Simulation summary

crystal	functional	remark	top zone-centre optical mode [cm^-1]	experiment
wurtzite InSb	PBE	without LO-TO splitting	166	InSb (F-43m): highest zone-centre phonon = 184.8 cm⁻¹